crystal, space group, system, theory, result, measured
O, C2/m, -, r2SCAN+D4, computed direct band gap 1.366 eV, -
Sn4SSeTe2, No. 160, -, HSE06 hybrid DFT, computed direct band gap 0.384 eV, -
CsO3Cl, No. 160, -, HSEsol, computed direct band gap 7.234 eV, -
Ag3PS4, No. 31, under biaxial strain of -0.5% in the (100) plane, evGW0@r2SCAN, computed direct band gap 2.264 eV, "unstrained Ag3PS4 (Pmn21): optical gap = 2.43 eV (at room temperature, by diffuse reflectance)"
Ca2SnGeTe4, No. 10, -, evGW0@r2SCAN, computed direct band gap 1.750 eV, -
Ga2STe2, No. 44, -, HSE06 hybrid DFT, computed direct band gap 2.425 eV, -
Na3SeF, No. 221, -, HSE06 hybrid DFT, computed direct band gap 3.376 eV, -
magnesium molybdenum phosphide Mg3MoP4, No. 31, -1% uniaxial strain parallel to [100], HSE06 hybrid DFT, computed direct band gap 1.433 eV; strain energy 0.313 meV atom⁻¹; uniaxial tensile stress (negative in compression) -0.423 GPa, -
HCdOF, No. 62, -, DD-RSH-CAM, computed direct band gap 6.368 eV, -
cadmium magnesium sulfide CdMg6S7, No. 160, -, r2SCAN meta-GGA, computed direct band gap 2.903 eV, -
Ca2MgPAs, Cmc21, "+2.4% biaxial strain in the (010) plane, other dimensions held", HSE06 hybrid DFT, computed direct band gap 2.256 eV, -
cadmium aluminum selenide CdAl2Se4, No. 66, -, HSE06 hybrid DFT, computed direct band gap 1.277 eV, "CdAl2Se4 (I-4): band gap = 3.07 eV (single crystal, 85 K, transmittance and reflectance)"
strontium magnesium sulfide SrMg3S4, No. 65, -, GGA-PBEsol, computed direct band gap 2.377 eV, -
SeS, No. 1, under biaxial strain of +1.5% in the (010) plane, HSEsol, computed direct band gap 2.753 eV, -
Ga3AlP3Sb, No. 38, -, HSE06 hybrid DFT, computed direct band gap 1.153 eV; hole effective mass mh* harmonically averaged over directions 0.191 m₀; Voigt–Reuss–Hill shear modulus 48.30 GPa; isotropic Young's modulus in the Voigt–Reuss–Hill (VRH) scheme 120.0 GPa; Hill-averaged Poisson ratio 0.242; empirical Vickers hardness estimate 7.293 GPa, -
rubidium gold copper selenide Rb2AuCuSe2, No. 12, "+2% strain along the [001] axis, no transverse cell relaxation", HISS, computed direct band gap 2.751 eV, -
magnesium cadmium sulfide MgCdS2, No. 59, -, r2SCAN meta-GGA, computed direct band gap 2.101 eV, -
lithium silver gallium sulfide LiAgGa2S4, No. 121, "ε_biax = +2.4% in the (001) plane, all other strains zero", HISS, computed direct band gap 2.936 eV; strain energy 10.29 meV atom⁻¹; mean in-plane stress (negative in compression) 3.193 GPa, -
lead hafnium oxide PbHfO3, No. 160, under 15 GPa, r2SCAN meta-GGA, computed direct band gap 3.333 eV, "PbHfO3 (perovskite, Pbam) at ambient pressure: band gap = 3.4 eV (optical measurement)"
rubidium platinum selenide Rb2PtSe2, No. 71, keeping the Rb2PtS2 lattice, HSE06 hybrid DFT, computed direct band gap 2.806 eV, -
La3NOS2, No. 12, +0.75% [100]/[010] shear strain, PBE0, computed direct band gap 3.646 eV, -
Rb2Ga2SeTe3, C2, -, PBE0+SOC, computed direct band gap 2.760 eV, -
HgBe3S2Se2, No. 25, -, PBE0, computed direct band gap 3.153 eV, -
SiBr2Cl, No. 12, under 0.5 GPa, GW (G0W0@HSE06), computed direct band gap 7.191 eV, -